Computed values

- Ca8HgGe15O40 (P1, no. 1): r²SCANh volumetric mass density 5.33 g/cm^3
- SrMn2O8 (Fddd, no. 70): r²SCAN+U bulk modulus B 49 GPa
- CaSnN2 (Fdd2, no. 43): r²SCAN+rVV10 calculated min. direct gap 1.67 eV; vs observed: CaSnN2 (R-3m): band gap 2.3 eV (UV-vis diffuse reflectance)
- ScMg2Ni (P4mm, no. 99): r2SCAN net magnetization 0.00 μ_B/atom